First-principles data

According to r2SCAN+D3(BJ), ordered Hf0.75Zr0.25S1.75Se0.25 (P3m1, No. 156) has an a-axis lattice constant of 3.647 Å, a lattice parameter c of 23.60 Å, a D_calc of 5.681 g/cm³ and an average nearest-neighbor distance of 2.552 Å.

At the DFT (PBEsol) level, Ge3Bi6SbAs2 (C2/m, No. 12) (keeping the Sn3Bi6SbAs2 lattice) shows an electronic density of states near the Fermi level (within about 0.4 eV) of 0.573 states/eV per atom.

According to HSEsol+SOC, ordered TiAuAl0.5Ga0.5 (P-4m2, No. 115) has a calculated band gap of 1.01 eV.

At the DFT (LDA) level, InBi (P-6m2) (+2% uniaxial strain along [0001]) shows a mean carrier speed at the Fermi energy of 9.234 10⁵ m/s.

At the EAM (force field) level, Co5Pd (P4/mmm, No. 123) (-1.5% (110) biaxial strain) shows an average volume per atom of 11.8 Å3/atom.

At the v2-sregTM level, Pt2PdMn3 (P3m1, No. 156) (ferromagnetically ordered) shows an electronic density of states near the Fermi level (within about 0.4 eV) of 1.013 states/eV per atom, a spin polarization near the Fermi level of 21.09 % and a highest spin moment of any atom of 3.632 Bohr magnetons.

According to hybrid DFT (HSE06), ordered Al0.25In0.5Ga0.25P0.75Sb0.25 (Pm, No. 6) (-0.8% (001) biaxial strain) has a calculated band gap of 1.10 eV.

According to vdW-DF-cx, La2Pd2Au3 (C2/m, No. 12) (+0.75% (010) biaxial strain) has an electronic density of states near the Fermi level (within about 0.2 eV) of 0.444 states/eV per atom.

According to AM05, CuHgAlSe3 (Cm, No. 8) has a calculated band gap of 0.00 eV.

At the DFT (PBEsol) level, Sr3AsClBr2 (P4/mmm, No. 123) shows an orientationally averaged electronic relative permittivity ε_r,∞ of 4.886 and a zero-frequency electronic refractive index (directional average) of 2.210.

At the MACE-MPA-0 (machine-learned potential) level, Pd5Si2 (C2/c, No. 15) (under 2 GPa pressure) shows an average volume per atom of 14.8 Å3/atom.

At the DFT (PBEsol) level, MnCo7 (P4/mmm, No. 123) shows a net spin moment of 1.21 μB per atom.

At the DFT (PBEsol) level, AlSr2NbO6 (P4/mmm, No. 123) (ordered, space group P4/mmm, 33% unlike pairs) shows an average volume per atom of 12.0 Å3/atom.

According to r2SCAN+D3(BJ), HCl (Pnma, No. 62) (under 3 GPa pressure) has an average volume per atom of 14.7 Å3/atom. Experiment gives HCl (Cmc21) at ambient pressure a volume of 19.77 Å³/atom (diffraction).

According to DFT (PBEsol), CaSiS3 (Pm-3m, No. 221) has an average volume per atom of 19.0 Å3/atom.

At the SCAN level, Ba2Pd4Zn3Ga (P-4m2, No. 115) (remark: doubtful: it includes the strain energy of another functional's geometry) shows a ΔE_f of -0.58 eV atom⁻¹.

At the WC level, Cs2CrClBr5 (I4mm, No. 107) (ferromagnetically ordered) shows a calculated band gap of 0.00 eV.

At the DFT (r2SCAN) level, Pd2Si (Fm-3m) shows an average volume per atom of 15.4 Å3/atom. When Pd2Si (P-62m) is measured, the volume is 13.94 Å³/atom (diffraction).

At the GAM level, MnFe3PtNi (Pmm2) (at 2.5 GPa) shows a calculated band gap of 0.00 eV.

According to DFT (PBEsol), HfNbF6 (Fm-3m, No. 225) (-0.5% (111) biaxial strain) has an electronic density of states near the Fermi level (within about 0.2 eV) of 1.222 states/eV per atom, an E_strain of -0.017 meV/atom and an average in-plane normal stress (+ tensile, − compressive) of 0.019 GPa.

At the DFT (r2SCAN) level, Sc2TiNbGe2 (P-4m2) (-3% biaxial strain in the (001) plane) shows an average volume per atom of 18.0 Å3/atom.

At the HSE03 level, In5GaAlN7 (R3m) shows a calculated band gap of 1.45 eV.

At the MEAM (force field) level, CuCo5 (Cmmm) (+1.5% biaxial strain in the (100) plane) shows an E_strain of 4.337 meV/atom and an average in-plane normal stress (+ tensile, − compressive) of 3.889 GPa.

According to HSE06+D3, CB4Cl6O (R3m, No. 160) (under +4.5% shear between [11-20] and [0001]) has a calculated band gap of 5.38 eV.

At the DFT (PBEsol) level, PbPd6Bi (Cmmm, No. 65) (P4/mmm ordered phase) shows a calculated band gap of 0.00 eV.

At the GLLB-SC level, ordered SrS0.2Se0.8 (Immm, No. 71) (keeping the Ba5SSe4 lattice) shows a calculated E_g (direct) of 4.753 eV.

At the DFT (LDA) level, PbSi5Ge6 (P3m1, No. 156) (under 1 GPa pressure) shows a calculated band gap of 0.00 eV.

According to DFT (LDA), Tl3Bi3Te5Se (Cm, No. 8) has a m_e* of 0.10 m0.

At the DD-r2SCANH level, RbKZnS (F-43m, No. 216) shows a calculated E_g (direct) of 3.139 eV.

At the r2SCAN+D3(BJ) level, C10H10Br2N2 (P-1, No. 2) (under 4 GPa pressure) (remark: doubtful: the cell isn't fully relaxed) shows a hole conductivity effective mass (directional harmonic mean) of 2.114 m0.

At the DFT (PBEsol) level, YZn2Al (P63/mmc, No. 194) (keeping the YPd2Al lattice) shows a calculated band gap of 0.00 eV.

At the DFT (r2SCAN) level, NbMnPd6 (P4/mmm) (at 10 GPa) shows an average volume per atom of 14.4 Å3/atom.